First-principles data

| Compound | Space group | Case | Theory | Remark | E_vac − E_F [eV] | lab value |
|---|---|---|---|---|---|---|
| ZrTiSe2Te2 | - | 2D sheet | rSCAN | doubtful | 5.16 | - |
| Mn2ZnAl | P4/mmm | (110) surface, 5.7 Å film | DFT (PBEsol) | - | 4.42 | - |
| AuCuSn2(11-20) | P-3m1 | film thickness 8.5 Å | optB86b-vdW | - | 4.67 | - |
| ZrCo6Ge6(10-11) | P6/mmm | film thickness 3.8 Å | r2SCAN meta-GGA | - | 4.69 | - |
| LaNiZn | P-62m | (10-10) surface, 18.5 Å film | DFT (PBEsol) | - | 2.77 | - |
| titanium disulfide (TiS2) | P-3m1 | 2D sheet, 2-layer-thick film | DFT-LDA | - | 6.08 | - |
| PbSn4Se5(100) | I4/mmm | film thickness 6.5 Å | DFT-LDA | - | 4.56 | - |
| tantalum digermanide (TaGe2) | Fddd | (001) facet, film thickness 8.9 Å | DFT (PBEsol) | - | 4.50 | - |
| niobium (Nb) | - | (110) facet, film thickness 4.7 Å | DFT (PBE) | - | 4.42 | work function = 4.63 eV ((110) face) |
| palladium (Pd) | - | (001) facet, film thickness 5.9 Å | r2SCAN meta-GGA | - | 5.10 | Pd (Fm-3m): work function = 5 eV (polycrystal, outgassed and annealed at high temperature in high vacuum) |
| NbW2Mo2(010) | Fmmm | film thickness 4.5 Å | DFT (PBEsol) | - | 4.54 | - |
| TiSnS2Se2 | Cm | 2D sheet, 2-layer-thick film | PBE+D3(BJ) | doubtful | 5.87 | - |
| MnFe | - | (101) film, about 8 Å thick ({111} on the underlying cubic axes) | DFT (PBE) | doubtful | 4.78 | - |
| 2H graphite (carbon) | - | 2D sheet, 3-layer-thick film | DFT (PBEsol) | doubtful | 4.38 | C (bilayer graphene, P63/mmc): work function = 4.69 eV (few layers, 2 layers, 300 K, scanning Kelvin probe microscopy) |
| MnPtSb | - | slab model of the (110) surface, thickness of about 11 Å, with substitution of the outermost Mn by Re | DFT (PBE) | - | 4.71 | - |
| beta-AuSe | C2/m | (010) surface, 7.5 Å film | r2SCAN meta-GGA | - | 5.24 | - |
| TaAsBr | R3m | 2D sheet, thickness 1 layer | r2SCAN meta-GGA | doubtful | 3.99 | - |
| Cu2Sb-type MnAlGe | P4/nmm | (100) surface, 5.8 Å film | r2SCAN meta-GGA | doubtful | 4.65 | - |
| FeCo3(001) | C2/c | film thickness 6.1 Å | DFT (PBEsol) | - | 5.16 | - |
| In2AuSb3(010) | Imm2 | film thickness 20.9 Å | DFT (PBE) | - | 4.68 | - |
| TiPdZn2(110) | P4/mmm | film thickness 4.2 Å | DFT (PBE) | - | 4.37 | - |
| ordered Zr0.2Ti0.8N(001) | Immm | film thickness 7.6 Å | r2SCAN meta-GGA | - | 2.91 | - |
| ordered PdTe0.5S1.5(001) | P21 | film thickness 12.4 Å | DFT (PBE) | doubtful: the cells may differ in a second way, such as a distortion that only some of them made, so their differences needn't come from the stated change | 4.75 | - |
| titanium (Ti) | - | slab model of the (10-10) surface, ≈14-Å-thick layer | DFT (PBEsol) | - | 3.56 | - |